DFT results

Experimentally, unstrained MgGeO3 (Pbca) has an optical gap of 5.68 eV (polycrystal, 295 K, diffuse reflectance). Calculations on MgGeO3 ilmenite (+1% [0001] uniaxial strain) with DD-r2SCANH yield a calculated E_gap of 7.51 eV.

Calculations on Y6ScGaN8 (P2/m) (biaxially strained by -1.5% in the (001) plane) with DFT-LDA yield a calculated E_gap of 0.21 eV.

With GGA-PBEsol, we obtain for PuIn2 (Cmmm) (remark: not the ground state) a calculated E_gap of 0.00 eV.

With HSE06 hybrid DFT, we obtain for Cd6TiO8 (Fm-3m) (P = 2 GPa) a calculated E_gap of 1.68 eV.

With HSE06 hybrid DFT, we obtain for Cs4Na2SbP (P-6m2) a calculated E_gap of 0.93 eV.

With HSE06 hybrid DFT, we obtain for GdScCu4 (Pmma) a calculated E_gap of 0.00 eV.

With r2SCAN meta-GGA, we obtain for GdMn2Si2 (I4/mmm) (+0.8% biaxial strain in the (001) plane) a calculated E_gap of 0.00 eV.

Calculations on Ca3Mg6BiSb2As3 (P31m) with r2SCAN meta-GGA yield a calculated E_gap of 1.29 eV.

When Sr2SnO4 (Cmce) is measured, the optical gap is 4.6 eV (roughly, at an unstated temperature, by optical absorption). With M08-SO, we obtain for Sr2SnO4 (P21/c) a calculated E_gap of 6.69 eV.

Calculations on In5N2Sb3 (Imm2) (lattice parameters set to In5N2As3 values) with HSE06 hybrid DFT yield a calculated E_gap of 0.00 eV.

Calculations on CsPbCO3H (P-6m2) (P = 3 GPa) with GLLB-SC yield a calculated E_gap of 2.65 eV.

With r2SCAN+SOC, we obtain for SrO2 (I4/mmm) a calculated E_gap of 3.47 eV.